DFT results

## TiNbCo2 (#25)
PBE results
electronic DOS in a window of about ±0.2 eV centered on the Fermi energy: 0.974 states/eV per atom
avg. Fermi velocity vF: 2.533 10⁵ m/s

## RuCo (R-3m)
PBE results
remark: not the ground state
cell volume per atom: 12 Å^3/atom

## ordered Hf0.5Ti0.5O (#174)
PBEsol results
formation energy from the elements: -2.8 eV atom⁻¹

## cubic perovskite PbSnO3 (Pm-3m), at 7.5 GPa
MS2 results
cell volume per atom: 13 Å^3/atom
expt.: PbSnO3 (Fd-3m) at ambient pressure: volume 15.39 Å³/atom (diffraction)

## rock-salt lithium chloride (#225), under uniaxial strain of +1% in the [111] direction
r2SCAN results
remark: doubtful
cell volume per atom: 17 Å^3/atom
expt.: unstrained LiCl (Fm-3m): volume 17.00 Å³/atom (diffraction)

## nickelskutterudite (NiAs3)
SevenNet-l3i5 (machine-learned potential) results
formation energy from the elements: -0.2 eV atom⁻¹

## HfNBr, sheet
PBE0@PBE results
theoretical min. direct gap: 3.980 eV

## ordered ZnSe0.5Te0.5 (#156), shear strain of +3% between the [11-20] and [1-100] directions
PET-OMAD-S (machine-learned potential) results
ΔE vs. the undeformed cell: 1.765 meV atom⁻¹
σ_shear: 0.741 GPa

## TbRhSi3 (I4mm), -1.5% biaxial strain in the (001) plane
PBE results
magnetization M: 1.2 μB per atom

## Ge2HfN4 (#6)
PBEsol results
crystallographic density Dx: 6.587 g/cc
mean nearest-neighbour (NN) spacing: 1.868 angstrom
b: 3.188 angstrom
c lattice constant: 8.278 angstrom
conventional unit-cell parameter β: 116.5 deg
mean bond length between the Hf site and its 4 nearest neighbours: 2.012 angstrom

## CdZn3S3Se (#156), +1.5% (0001) biaxial strain
PBE0@PBE results
theoretical min. direct gap: 3.204 eV

## CaCo2O4 (#59)
PBE results
formation energy from the elements: -1.6 eV atom⁻¹

## Ge2C (#164), at the lattice parameters of Si2C
PBE results
theoretical band gap: 0.0 eV

## cubic perovskite KMgF3 (Pm-3m), +3.6% biaxial strain in the (001) plane, other dimensions held
PET-OMAD-S (machine-learned potential) results
ΔE vs. the undeformed cell: 16.16 meV atom⁻¹
mean in-plane stress σ∥ (positive = tensile): 5.138 GPa

## rhombohedral rubidium germanium iodide (#160)
PET-OMat-S (machine-learned potential) results
lowest optical-branch frequency at the BZ center (negative for an imaginary mode): 13.31 cm^-1

## ordered Sn0.375Ge0.375Si0.25 (#156), -1% (11-20) biaxial strain
r2SCAN results
theoretical band gap: 0.0 eV